SCAN0 gives Ag3LiSe4Zr [P-43m, no. 215] a theoretical band gap of 3.04 eV.

DFT-PBEsol predicts that the (100) surface of CaGeMg [Pnma, no. 62] (14.8 Å film) has a theoretical band gap of 0.00 eV.

mBEEF predicts that the (0001) surface of CrRh3 [P63/mmc] (6.3 Å film) (remark: doubtful) has a theoretical band gap of 0.00 eV.

DFT-HSE06 gives the (11-20) surface of AsGaSZn [R3m, no. 160] (9.8 Å film) a theoretical band gap of 2.36 eV.

mBEEF predicts that Cu2MgZn4 [R-3m, no. 166] has a theoretical band gap of 0.00 eV.

DFT-PBEsol predicts that BaCaPb [Pnma, no. 62] has a theoretical band gap of 0.20 eV.

MS-PBEl predicts that the (100) surface of Ag2Al [P4/nmm, no. 129] (5.7 Å film) has a theoretical band gap of 0.00 eV.

mTASK predicts that Al3Bi4H4InRb4 [P3m1, no. 156] has a theoretical band gap of 1.55 eV.

DFT-PBEsol gives Ca5Pb3Zn [P63/mcm, no. 193] a theoretical band gap of 0.00 eV.

BEEF-vdW gives the (100) surface of ReGa3 [P42/mnm] (12.9 Å film) a theoretical band gap of 0.00 eV.

DFT-HSE06 predicts that the (100) surface of LaTe4Tl5 [C2/m, no. 12] (9.9 Å film) has a theoretical band gap of 1.86 eV.

MGGAC gives a thin film exposing the (10-10) face of Mo2Zn (about 12 Å thick ({211} on the underlying cubic axes), with Al for the outermost Mo) a theoretical band gap of 0.00 eV.

DFT-r2SCAN predicts that AlScSe2Te [Imm2, no. 44] has a theoretical band gap of 1.02 eV.

DFT-r2SCAN gives the (11-20) surface of AsBaHMg [P3m1, no. 156] (4.5 Å film) a theoretical band gap of 1.64 eV.

OFR2 gives the (110) surface of In3Te [Pnma, no. 62] (8.8 Å film) a theoretical band gap of 0.00 eV.

DFT-r2SCAN predicts that ScAuIn [P-6m2] has a theoretical band gap of 0.00 eV.

DFT (LDA) predicts that KFeGaH6 [C2] has a theoretical band gap of 1.09 eV.

HSEsol predicts that the (100) surface of vanadium(III) oxide (V2O3) [C2/m, no. 12] (5.0 Å film) has a theoretical band gap of 0.00 eV. As measured, bulk V2O3 (monoclinic, antiferromagnetic insulator, C2/c) has a band gap of 0.75 eV (single crystal, optical conductivity).

HSE12+SOC gives the (010) surface of Ag3AuS2 [Ibam, no. 72] (19.0 Å film) a theoretical band gap of 2.12 eV.

DFT-PBEsol predicts that the (100) surface of Au4InSrZn [I-4m2, no. 119] (7.1 Å film) has a theoretical band gap of 0.00 eV.

WC gives CuF2SSb [Cmcm, no. 63] a theoretical band gap of 1.84 eV.

DD-r2SCANH predicts that vanadyl phosphate (VPO5) [P4/nmm, no. 129] has a theoretical band gap of 3.73 eV.

optB88-vdW predicts that a two-dimensional (2D) nanosheet of BrHIY [P63mc, no. 186] (4 layers) has a theoretical band gap of 2.68 eV.

HISS+SOC gives a thin film exposing the (001) face of zirconium disulfide (ZrS2) (about 13 Å thick, with O for the outermost S) a theoretical band gap of 1.73 eV.